Calculated properties

B2 CsAu
functional: PBEsol
volume per atom: 36.1 Å³/atom
expt.: volume 38.71 Å³/atom (diffraction)

Cr2N (P-31m)
functional: optB88-vdW
volume per atom: 9.8 Å³/atom
expt.: volume 9.97 Å³/atom (diffraction)

double perovskite Sr$_2$YTaO$_6$
functional: r2SCAN+rVV10
volume per atom: 14.0 Å³/atom
expt.: volume 14.04 Å³/atom (293 K, diffraction)

NaCl-type UN
functional: PBE0
volume per atom: 15.0 Å³/atom
expt.: volume 14.56 Å³/atom (diffraction)

FeB-type HfSi
functional: MS2
volume per atom: 16.7 Å³/atom
expt.: volume 16.97 Å³/atom (diffraction)

orthorhombic CaSnO$_3$
functional: PBE
volume per atom: 12.8 Å³/atom
expt.: volume 12.42 Å³/atom (diffraction)

rock-salt CaO
functional: rev-vdW-DF2
volume per atom: 13.8 Å³/atom
expt.: volume 13.95 Å³/atom (298 K, diffraction)

AsI3 (R-3)
functional: vdW-DF3-opt2
remark: it relaxed far from the starting structure
volume per atom: 36.4 Å³/atom
expt.: volume 40.19 Å³/atom (diffraction)

iseite (Mn$_2$Mo$_3$O$_8$)
functional: r2SCAN
volume per atom: 11.4 Å³/atom
expt.: volume 11.50 Å³/atom (diffraction)

orthorhombic Sb$_2$S$_3$
functional: SCAN
volume per atom: 25.4 Å³/atom
expt.: volume 24.33 Å³/atom (225 K, diffraction)

AlV4S8 (F-43m)
functional: rev-vdW-DF2
volume per atom: 17.0 Å³/atom

tetragonal Cu$_2$ZnGeSe$_4$ (I$\bar{4}$)
functional: r2SCAN+D4
volume per atom: 21.5 Å³/atom
expt.: Cu2ZnGeSe4 (I-42m): volume 21.73 Å³/atom (diffraction)